DFT results

Experiment gives LaNbO4 (C2/c) a static permittivity of 19.3 (powder, microwave dielectric measurement). With DFT (r2SCAN), we obtain for m-lanthanum orthoniobate a static dielectric constant of 23.9.
Calculations on a (111) slab of PdPt6Cu (Fm-3m, cubic) with RPBE yield an adsorption energy of H by RPBE of -0.43 eV, an adsorption energy of O by RPBE of 1.31 eV and an adsorption energy of H less that of O by RPBE of -1.74 eV.
Calculations on a (210) slab of ZrNi4In (F-43m, cubic) (spin polarization neglected) with DFT (PBEsol) yield a surface energy of 2.16 J/m2.
With DFT (r2SCAN), we obtain for Y2Ni2In (Cmmm) a density of 6.70 g/cm³, an energy above competing phases of -37 meV/atom, a cohesive energy of 4.52 eV/atom and a states at Fermi level of 0.52 per eV per atom.
With DFT (r2SCAN), we obtain for CuSe6Br2 (P-1, triclinic) a density of 4.67 g/cm³, an energy above competing phases of 14 meV/atom and a cohesive energy of 2.55 eV/atom.
With DFT (LDA), we obtain for a (112) slab of HfPtSi (Pnma, orthorhombic) a surface energy of 2.29 J/m2.
With DFT (r2SCAN), we obtain for the (010) surface of NbRe (Cmmm) a surface energy of 2.77 J/m2.
Calculations on Sr2TmGaSe5 (Cmc21, orthorhombic) with r2SCAN+rVV10 yield a volume of 26.3 Å³/atom.
Calculations on HfAu5 (C2/m) with DFT (r2SCAN) yield a net magnetic moment of 0.00 μB/atom.
Calculations on PrOS (Cmce) with DFT (r2SCAN) yield a volume of 19.0 Å³/atom.
Calculations on Ba2ZnGe2S7 (P-421m, tetragonal) with r2SCAN+rVV10 yield a formation energy of -1.26 eV/atom.
When Bi2Te2O5(TeO3)2 (chekhovichite, P21) is measured, the density is 6.88 g/cm³ (measured specific gravity). With DFT (r2SCAN), we obtain for chekhovichite (Bi2Te2O5(TeO3)2) a density of 6.90 g/cm³, an energy above competing phases of -6 meV/atom and a cohesive energy of 3.81 eV/atom.